Within PBE+D3(BJ), Ti$_{2}$ReMoS$_{8}$ in P3m1 (applied [11$\bar{2}$0]–[1$\bar{1}$00] shear of +2.25%) is found to have a maximum local spin moment of 0.311 Bohr magnetons, a strain energy per atom of 1.105 meV/atom and a stress in shear of 0.960 GPa.
HgTe in P3$_{2}$21 was studied in HSE, where its theoretical E$_{g}$^dir equals 1.083 eV. In the lab, HgTe (F-43m) shows a band gap of 0.0 eV (300 K).
Within GW (G₀W₀@PBE), AlAs (at the lattice parameters of GaAs) is found to have a theoretical E$_{gap}$ of 2.0 eV. Experimentally, unstrained AlAs (F-43m) has a band gap of 2.17 eV (300 K).
Within LDA, WMoN2 in P3m1 (-1.5% biaxial strain in the (10-10) plane) is found to have a density of states within about 0.2 eV of the Fermi energy of 0.334 states/eV per atom.
ZrPdS$_{4}$ in P2/m was studied in rVV10, where its atomic volume equals 21 Å3/atom.
ordered Ba$_{0.5}$Sr$_{0.5}$TiO$_{3}$ in Fm$\bar{3}$m ((001) biaxial strain, ε = +0.5%) was studied in r²SCAN, where its average electron effective mass equals 0.63 m₀.
TiOsTe in F-43m was studied in GGA-PBE (remark: doubtful), where its hole conductivity effective mass (directional harmonic mean) equals 0.355 m₀.
Within GGA-PBE, TaVO$_{4}$ in Cmmm is found to have a formation energy of -2.6 eV/atom.
BN in P-6m2 was studied in LDA, where its theoretical E$_{gap}$ equals 4.2 eV. Experiment gives it an optical gap of 6.04 eV (deep-UV cryogenic micro-photoluminescence of the exciton).
GeCSi$_{10}$ in Cm (applied [010]–[001] shear of +2.25%) was studied in r2SCANh, where its theoretical E$_{gap}$ equals 0.6 eV.
Within r2SCANh, CuSbPBr in P3m1 is found to have a theoretical E$_{gap}$ of 0.6 eV.
Within PET-OMat-S (machine-learned potential), ZrNi6Ge3Si3 in P-6m2 is found to have a lowest zone-centre optic mode frequency (negative when imaginary) of -88.23 cm⁻¹.
Within PET-OMat-S (machine-learned potential), ordered Ge$_{0.5}$Si$_{2.5}$N$_{4}$ in I$\bar{4}$ ((100) biaxial strain, ε = +1.5%) is found to have an atomic volume of 10 Å3/atom.
Cs3AuTe in P63/mmc (at 4 GPa) was studied in HSE06@PBE, where its theoretical E$_{gap}$ equals 0.9 eV.
Within Stillinger-Weber (force field), HgCdSe2 in P3m1 is found to have an atomic volume of 28 Å3/atom.
Within PET-OMat-S (machine-learned potential), ordered ZnZr$_{0.5}$Ti$_{0.5}$O$_{3}$ in C2/m ((001) biaxial strain, ε = -1%) is found to have a strain energy per atom of 1.773 meV/atom and a mean in-plane normal stress in the tension-positive convention of -2.193 GPa.
Ce$_{3}$Tl in Pm$\bar{3}$m ((001) biaxial strain, ε = +1%) was studied in r²SCAN, where its net spin moment equals 1.2 μ_B/atom.
Li$_{8}$ZrO$_{6}$ in R$\bar{3}$ was studied in WC, where its theoretical E$_{g}$^dir equals 5.086 eV.
Within r²SCAN, SnCdTiTe$_{4}$ in R3m is found to have a density of states within about 0.2 eV of the Fermi energy of 0.444 states/eV per atom, a spin polarisation in the vicinity of the Fermi level of 62.26 % and a maximum local spin moment of 0.494 Bohr magnetons.
Cu$_{6}$SbAsS$_{8}$ in Pm was studied in GGA-PBE, where its formation energy equals -0.2 eV/atom.
Within LDA, Sc3CuS3Te2 in P-62m is found to have an atomic volume of 31 Å3/atom.
LiF ((001) biaxial strain, ε$_{∥}$ = +1%, ε$_{⊥}$ = 0) was studied in r²SCAN, where its strain energy per atom equals 0.880 meV/atom and its mean in-plane normal stress in the tension-positive convention equals 1.762 GPa.
An isolated sheet of SnPbSSe was studied in LDA (remark: doubtful: the k-points may have missed a band edge, or a crossing of bands), where its electron affinity χ equals 3.0 eV.
Sc$_{2}$AlN$_{3}$ in I4/mmm was studied in PET-MAD-S 1.6 (machine-learned potential) (remark: without LO-TO splitting), where its top zone-centre optical mode equals 731 cm⁻¹.
Sr$_{2}$PbTiO$_{6}$ in P4mm was studied in SevenNet-0 (machine-learned potential) (remark: doubtful: it relaxed to a cell whose proportions differ from the given one's by over 8%), where its arithmetic mean of the Voigt and Reuss shear moduli equals 33.37 GPa, its E$_{Hill}$ equals 86.67 GPa, its energy difference ΔE with respect to the P4/mmm phase equals -42.86 meV/atom, its ν (Hill average) equals 0.298, its polycrystalline longitudinal sound velocity equals 4.517 km/s and its v$_{t}$ (polycrystal) equals 2.421 km/s.
K$_{2}$TeOF$_{4}$ in Cmcm was studied in GGA-PBEsol, where its average electron effective mass equals 1.39 m₀.
Within rev-vdW-DF2, ordered W$_{0.25}$Mo$_{0.75}$S$_{2}$ in Pmm2 ((010) biaxial strain, ε = +1.5%) is found to have an atomic volume of 18 Å3/atom.
Within PET-OMat-S (machine-learned potential), wurtzite InP in P6$_{3}$mc (applied [11$\bar{2}$0]–[1$\bar{1}$00] shear of +2.25%) (remark: without LO-TO splitting) is found to have a top zone-centre optical mode of 312 cm⁻¹. In experiments on unstrained InP (zinc blende (B3), F-43m), the highest zone-centre phonon is 306.9 cm⁻¹ (confocal micro-Raman).
Within MACE-MPA-0 (machine-learned potential), inverse spinel MgGa2O4 in Imma (-0.8% uniaxial strain along [010]) is found to have an atomic volume of 10 Å3/atom.
Within GGA-PBEsol, Cd5Mg2S7 in R3m is found to have a formation energy of -0.8 eV/atom.
NaAlAsI in Fmmm ((010) biaxial strain, ε = -0.5%) was studied in GGA-PBE, where its strain energy per atom equals 0.331 meV/atom and its mean in-plane normal stress in the tension-positive convention equals -0.267 GPa.
Zr2TiSiO8 in Cmmm (-3% uniaxial strain along [100]) was studied in HSE, where its theoretical E$_{gap}$ equals 3.3 eV.